With PET-OMat-S (machine-learned potential), we obtain for VRuPdAu (space group Pmmm) a ΔE_f of -0.03 eV atom⁻¹.
With GGA-PBEsol, we obtain for Lu2CuAl3 (space group P3m1) a ΔE_f of -0.41 eV atom⁻¹.
Calculations on BaAg3Ga (space group I4mm) with MS1 yield a ΔE_f of -0.27 eV atom⁻¹.
With r²SCAN, we obtain for MoSi2C3 (space group I-4m2) a ΔE_f of 0.15 eV atom⁻¹.
Calculations on Zr3C (space group R-3c) with AM05 yield a ΔE_f of -0.42 eV atom⁻¹.
Calculations on BePb2SSe2 (space group P-3m1) with MACE-MPA-0 (machine-learned potential) yield a ΔE_f of -0.36 eV atom⁻¹.
With r2SCAN+SOC, we obtain for Ba2Sr2Mg4Si3Ge (space group I4mm) a ΔE_f of -0.51 eV atom⁻¹.
Calculations on BaCa3P4As4 (space group Cm) with MACE-MPA-0 (machine-learned potential) yield a ΔE_f of -0.69 eV atom⁻¹.
With HSE, we obtain for YZn2Al (space group R-3m) (remark: doubtful: it includes the strain energy of another functional's geometry) a ΔE_f of -0.32 eV atom⁻¹.
Calculations on NaMgCuSe2 (space group P2/c) with rev-vdW-DF2 (remark: doubtful: it includes the strain energy of another functional's geometry) yield a ΔE_f of -0.84 eV atom⁻¹.
With r²SCAN, we obtain for Cd4Se3Te (space group Pmmm) a ΔE_f of -0.58 eV atom⁻¹.
Calculations on Sr2Zn4GaSnGe2 (space group Amm2) with GGA-PBEsol yield a ΔE_f of -0.39 eV atom⁻¹.
Calculations on W3Rh (space group Immm) with DFT-LDA (remark: doubtful: it includes the strain energy of another functional's geometry) yield a ΔE_f of 0.15 eV atom⁻¹.
With RPA@r2SCAN, we obtain for V2C (space group R-3m) a ΔE_f of -0.42 eV atom⁻¹. Experiment gives V2C (phase not stated) a formation enthalpy of -147.4 kJ/mol.
Calculations on Mg2GeSiSb4 (space group I-4) with r²SCAN yield a ΔE_f of -0.13 eV atom⁻¹.
With DFT-LDA, we obtain for In3Ga2P2Sb3 (space group R3m) a ΔE_f of -0.10 eV atom⁻¹.
Calculations on lautite (CuAsS) (space group Pnma) with GGA-PBEsol yield a ΔE_f of -0.19 eV atom⁻¹. In experiments on it, the formation enthalpy is -64.11 kJ/mol (298 K, EMF with Cu+ solid electrolyte).
Calculations on Bi2PS (space group R-3m) with RPA@r2SCAN (remark: doubtful: it includes the strain energy of another functional's geometry) yield a ΔE_f of -0.05 eV atom⁻¹.
Calculations on Ag2AuTlTiTe4 (space group P-42m) with MACE-MPA-0 (machine-learned potential) yield a ΔE_f of -0.30 eV atom⁻¹.
With PET-OMAD-S (machine-learned potential), we obtain for CaHfN2 (space group I41/amd) a ΔE_f of -1.65 eV atom⁻¹.
With rSCAN, we obtain for Ag2CuSbS4 (space group I-4) (remark: doubtful: it includes the strain energy of another functional's geometry) a ΔE_f of -0.23 eV atom⁻¹.
Calculations on Al5PBi2Sb2 (space group R3m) with MACE-MPA-0 (machine-learned potential) yield a ΔE_f of -0.09 eV atom⁻¹.
Calculations on CdGa4Bi4Se (space group R3m) with PET-OMat-S+D3(BJ) (machine-learned potential) yield a ΔE_f of -0.02 eV atom⁻¹.
Calculations on Ag2ZnPbSe4 (space group I-4) with PET-OMAD-S (machine-learned potential) yield a ΔE_f of -0.22 eV atom⁻¹.